compound & space group & system & theory & remark & result & expt. \\
\hline
ordered AgCl$_{0.75}$Br$_{0.25}$ & I$\bar{4}$2m & - & hybrid DFT (HSE06) & - & computed max. energy gap near E$_F$ 2.675 eV; computed HOMO-LUMO energy gap ΔE$_{HL}$ 2.675 eV & - \\
tetragonal PbTiO$_3$ & - & platinum-for-lead substitution, 1 out of 6 & hybrid DFT (HSE06) & - & computed max. energy gap near E$_F$ 3.305 eV; computed HOMO-LUMO energy gap ΔE$_{HL}$ 3.305 eV & - \\
ordered Ga$_{0.375}$Al$_{0.625}$As & Pmm2 & zinc-for-gallium substitution (site 2 of 2), 1 out of 6 & DFT (LDA) & - & computed max. energy gap near E$_F$ 1.234 eV; computed HOMO-LUMO energy gap ΔE$_{HL}$ 0.000 eV & - \\
ordered Ge$_4$RuAs$_{0.25}$P$_{3.75}$ & P1 & - & HISS & - & computed max. energy gap near E$_F$ 2.366 eV; computed HOMO-LUMO energy gap ΔE$_{HL}$ 2.366 eV & - \\
RbCl$_3$ & R$\bar{3}$m & fluorine-for-chlorine substitution (2-fold site), x_F = 4.17% & r²SCAN+rVV10 & doubtful: the cells may differ in a second way, such as a distortion that only some of them made, so their differences needn't come from the stated change & computed max. energy gap near E$_F$ 1.797 eV; computed HOMO-LUMO energy gap ΔE$_{HL}$ 1.797 eV & - \\
Rb$_2$OsO$_2$F$_4$ & C2/m & sulfur-for-oxygen substitution, 1 out of 8 & DFT (r2SCAN) & doubtful & computed max. energy gap near E$_F$ 1.093 eV & - \\
Cd$_3$Se$_2$Te & I$\bar{4}$m2 & neutral interstitial tellurium, cell size N$_{atoms}$ = 30 & mBJ & - & computed max. energy gap near E$_F$ 1.458 eV; computed HOMO-LUMO energy gap ΔE$_{HL}$ 1.458 eV & - \\
Cs$_2$CoS$_2$F & P$\bar{3}$m1 & neutral cobalt-on-sulfur antisite, cell size N$_{atoms}$ = 24 & evGW0@r²SCAN & doubtful & computed max. energy gap near E$_F$ 0.359 eV; computed HOMO-LUMO energy gap ΔE$_{HL}$ 0.359 eV & - \\
hexagonal CdSe & - & chromium-for-cadmium substitution, 1 out of 18 & DD-RSH-CAM & doubtful & computed max. energy gap near E$_F$ 1.786 eV; computed HOMO-LUMO energy gap ΔE$_{HL}$ 1.786 eV & undoped CdSe (wurtzite, P63mc): band gap = 1.73 eV (at Γ) \\
Cd$_3$HgZn$_2$S$_6$ & P3m1 & tellurium-for-sulfur substitution (site 5 of 6), 1 out of 18 & HLE17 & - & computed max. energy gap near E$_F$ 1.699 eV; computed HOMO-LUMO energy gap ΔE$_{HL}$ 1.699 eV & - \\
Ga$_3$Al$_4$P$_7$ & R3 & neutral missing phosphorus atom (next to 2 Al and 2 Ga), cell size N$_{atoms}$ = 28 & DFT (LDA) & - & computed max. energy gap near E$_F$ 1.138 eV; computed HOMO-LUMO energy gap ΔE$_{HL}$ 0.000 eV & - \\
Cu$_2$MnSiS$_4$ & I$\bar{4}$2m & gallium-for-silicon substitution, 1 out of 5 & DFT (LDA) & - & computed max. energy gap near E$_F$ 0.500 eV; computed HOMO-LUMO energy gap ΔE$_{HL}$ 0.000 eV & - \\
Ba$_2$ScAuO$_6$ & Fm$\bar{3}$m & nitrogen-for-oxygen substitution, 1 out of 24 & HISS & - & computed max. energy gap near E$_F$ 2.350 eV; computed HOMO-LUMO energy gap ΔE$_{HL}$ 0.000 eV; net spin magnetisation per cell 1 Bohr magnetons; maximum site-projected spin moment 0.801 Bohr magnetons & - \\
Ba$_5$Bi$_2$O$_2$ & P4/mmm & neutral missing oxygen atom, cell size N$_{atoms}$ = 36 & hybrid DFT (HSE06) & doubtful: the moment doesn't fit the electron count, so bands are partly filled on this k-mesh & computed max. energy gap near E$_F$ 0.204 eV; computed HOMO-LUMO energy gap ΔE$_{HL}$ 0.000 eV; net spin magnetisation per cell 1.251 Bohr magnetons; maximum site-projected spin moment 0.029 Bohr magnetons & - \\
rutile SnO2 & P42/mnm & Br substituting for O, 1 in 16 & hybrid DFT (HSE06) & - & computed max. energy gap near E$_F$ 1.816 eV; computed HOMO-LUMO energy gap ΔE$_{HL}$ 0.000 eV & SnO2 (P42/mnm): band gap = 3.5 eV (n-type electrode) \\
Ca$_4$BiTe$_2$Br & I4/mmm & phosphorus-for-bismuth substitution, 1 out of 5 & hybrid DFT (HSE06) & - & computed max. energy gap near E$_F$ 1.842 eV; computed HOMO-LUMO energy gap ΔE$_{HL}$ 1.842 eV & - \\
GaAl$_2$P$_2$Sb & I$\bar{4}$m2 & - & hybrid DFT (HSE06) & - & computed max. energy gap near E$_F$ 1.626 eV; computed HOMO-LUMO energy gap ΔE$_{HL}$ 1.626 eV & - \\
TiSiC$_2$ & P$\bar{4}$m2 & neutral missing silicon atom, cell size N$_{atoms}$ = 32 & hybrid DFT (HSE06) & doubtful: the moment doesn't fit the electron count, so bands are partly filled on this k-mesh & computed max. energy gap near E$_F$ 0.375 eV; computed HOMO-LUMO energy gap ΔE$_{HL}$ 0.000 eV; net spin magnetisation per cell 3.5 Bohr magnetons; maximum site-projected spin moment 0.293 Bohr magnetons & - \\
Sr$_2$ScBiO$_6$ & P2$_1$/c & calcium-for-scandium substitution, 1 out of 4 & hybrid DFT (HSE06) & - & computed max. energy gap near E$_F$ 3.509 eV; computed HOMO-LUMO energy gap ΔE$_{HL}$ 0.000 eV; net spin magnetisation per cell 1 Bohr magnetons; maximum site-projected spin moment 0.094 Bohr magnetons & - \\
TiO$_2$-II & - & lead-for-titanium substitution, 1 out of 8 & DSH & - & computed max. energy gap near E$_F$ 4.312 eV; computed HOMO-LUMO energy gap ΔE$_{HL}$ 4.312 eV & TiO2 (Pbcn): band gap = 3.18 eV (powder, nanostructure, valence-loss EELS and UV-VIS diffuse reflectance) \\
stannite Ag$_2$CdSnS$_4$ & - & - & HSE03+SOC & - & computed max. energy gap near E$_F$ 1.141 eV; computed HOMO-LUMO energy gap ΔE$_{HL}$ 1.141 eV & - \\
ordered PbZr$_{0.75}$Ti$_{0.25}$O$_3$ & Cm & - & hybrid DFT (HSE06) & - & computed max. energy gap near E$_F$ 4.013 eV; computed HOMO-LUMO energy gap ΔE$_{HL}$ 4.013 eV & - \\
Y$_3$ScO$_6$ & R$\bar{3}$ & silver-for-yttrium substitution, 1 out of 12 & CAM-B3LYP & doubtful & computed max. energy gap near E$_F$ 5.146 eV & - \\
La$_3$Au$_3$Bi$_4$ & I$\bar{4}$3d & nickel-for-gold substitution, 1 out of 12 & DFT (PBEsol) & - & computed max. energy gap near E$_F$ 0.339 eV; computed HOMO-LUMO energy gap ΔE$_{HL}$ 0.000 eV & - \\